Computed values

LAK gives LiCrS2 (space group C2/m) a directionally averaged hole effective mass (harmonic mean) of 0.738 m_e and a largest local magnetic moment (spin contribution) of 2.876 μB. In the lab, LiCrS2 (P-3m1) shows an ordered moment of 2.26 μB (powder, for Cr, neutron diffraction).

rVV10 predicts that C2N2O6S2 (space group C2/c) (at p = 6 GPa) (remark: doubtful) has a directionally averaged hole effective mass (harmonic mean) of 4.555 m_e.

rev-vdW-DF2 predicts that CsAu (space group Pm-3m) has a directionally averaged hole effective mass (harmonic mean) of 0.182 m_e.

optB86b-vdW gives C8H6N2O2S4 (space group P-1) (at p = 1 GPa) a directionally averaged hole effective mass (harmonic mean) of 0.740 m_e.

r2SCAN meta-GGA gives Cs2ScI5 (space group P4/mmm) (uniaxial strain ∥ [001]: +1.5%, transverse dimensions constant) (remark: doubtful) a directionally averaged hole effective mass (harmonic mean) of 0.934 m_e.

DFT (PBEsol) gives Mg3Cd4Se7 (space group R3m) a directionally averaged hole effective mass (harmonic mean) of 0.300 m_e, a G_Hill of 15.20 GPa, a Hill Young's modulus EH of 41.39 GPa, an elastic stiffness c11 of 75.14 GPa and an elastic stiffness c12 of 39.84 GPa.

MS1 gives InAl5As3P3 (space group P3m1) a directionally averaged hole effective mass (harmonic mean) of 0.297 m_e.

r2SCAN meta-GGA predicts that Si3CS8 (space group C2) has a directionally averaged hole effective mass (harmonic mean) of 1.310 m_e, a G_Hill of 13.33 GPa, a Hill Young's modulus EH of 34.42 GPa, a Hill-averaged Poisson ratio of 0.291 and a polycrystalline longitudinal sound velocity of 4.759 km/s.